MgZnO₂ (space group C2/m, monoclinic), pressurized to 2.5 GPa
functional: rigid-ion Morse (force field)
V/N: 9.2 Å3/atom

Li₃Cl₂At (space group Imm2, orthorhombic)
functional: HISS
remark: doubtful
m_h* (harmonic average over directions): 0.758 m₀

MgZrSb (space group P4/nmm)
functional: rev-vdW-DF2
enthalpy of formation: -0.56 eV atom⁻¹

RbKAuAs (space group Ama2, orthorhombic)
functional: HSEsol+SOC
calculated VBM–CBM gap: 1.42 eV

InAlSb₂ (space group R3m, rhombohedral), +0.75% equibiaxial strain in (0001)
functional: r2SCAN
calculated smallest direct gap: 0.802 eV

K₄CdAs₂ (space group R3̄m, rhombohedral), pressurized to 2 GPa
functional: LAK
V/N: 35.4 Å3/atom
measured: K4CdAs2 (R-3m) at ambient pressure: volume = 38.42 Å³/atom (diffraction)

SiO₂ (space group Ibam, orthorhombic)
functional: r2SCAN
remark: without LO-TO splitting
highest Γ-point phonon frequency: 1230 1/cm
measured: SiO2 (rutile (stishovite), P42/mnm): highest zone-centre phonon = 967 cm⁻¹ (Raman scattering)

In₄GaAs₅ (space group R3m, rhombohedral)
functional: r2SCAN
remark: doubtful: the gap is so narrow that the bands may be crossed or inverted
calculated VBM–CBM gap: 0.03 eV
measured: In0.8Ga0.2As (alloy, zinc blende, F-43m): band gap = 0.51 eV (film, 300 K, photoluminescence)

zinc blende InSb
functional: r2SCAN
a-axis length: 6.558 Å
mass density: 5.572 g/cm^3
mean nearest-neighbor separation: 2.840 Å
Sb–neighbour distance averaged over the 4 closest atoms: 2.840 Å
measured: a = 6.48 Å (cubic), density = 5.78 g/cm³ (cubic)

Cu2As (space group Fm-3m)
functional: HSE12
mean density of states in a window of roughly ±0.2 eV centred on E_F: 0.287 states/eV per atom
Fermi velocity averaged over the Fermi surface: 11.07 10⁵ m/s

BaCaAuAs (space group F4̄3m, cubic)
functional: r2SCAN
frequency of the lowest Γ-point optical mode (negative values denote imaginary frequencies): 62.52 1/cm
directionally averaged lattice thermal conductivity κ_L at 300 K: 0.628 W/mK

Cd4SnS5 (space group I4/mmm), at 1 GPa
functional: PET-OMAD-S (machine-learned potential)
frequency of the lowest Γ-point optical mode (negative values denote imaginary frequencies): 38.81 1/cm

W₃Mo (space group Ama2, orthorhombic)
functional: PBEsol
resistivity ρ at 300 K: 15.4 μΩ·cm

Ta2Co (space group I4/mcm), -2% biaxial strain in the (001) plane
functional: EAM (force field)
V/N: 15.5 Å3/atom
measured: unstrained Ta2Co (I4/mcm): volume = 15.49 Å³/atom (diffraction)

Ag₂CdPbTe₄ (space group I4̄2m, tetragonal)
functional: SevenNet-l3i5 (machine-learned potential)
V/N: 36.4 Å3/atom

CuSc₄AlTe₈ (space group P4̄2m, tetragonal)
functional: HSEsol
V/N: 34.0 Å3/atom

Sr₂SCl₂ (space group P3̄m1, trigonal)
functional: HSE06+D3(BJ)
enthalpy of formation: -2.65 eV atom⁻¹

Pd3GeSi2 (space group P4/mmm)
functional: TM
remark: doubtful: it includes the strain energy of another functional's geometry
enthalpy of formation: -0.38 eV atom⁻¹

VHfMoC₃ (space group P3̄m1, trigonal)
functional: PET-OMAD-S (machine-learned potential)
compression modulus: 283 GPa

CsMg2Hg2As3 (space group Pmmm)
functional: PET-OMAD-S+D3(BJ) (machine-learned potential)
frequency of the lowest Γ-point optical mode (negative values denote imaginary frequencies): 28.95 1/cm

Ba₃Lu₄O₉ (space group R3, rhombohedral), +1.5% strain along the [11̄00] axis, no transverse cell relaxation
functional: r2SCAN
frequency of the lowest Γ-point optical mode (negative values denote imaginary frequencies): 33.37 1/cm
direction-averaged optical dielectric constant: 3.994
directionally averaged long-wavelength refractive index: 1.998

CaSnO2 (space group Pmmn)
functional: HSE06
enthalpy of formation: -2.05 eV atom⁻¹

MoNi₃ (space group R3̄m, rhombohedral)
functional: r2SCAN
frequency of the lowest Γ-point optical mode (negative values denote imaginary frequencies): 96.79 1/cm

Lu₅N₄ (space group R3̄m, rhombohedral), lattice fixed to that of Sc₅N₄
functional: r2SCAN+D3(BJ)
mean nearest-neighbor separation: 2.214 Å
average distance from the Lu site to the atoms in its nearest-neighbour shell: 2.251 Å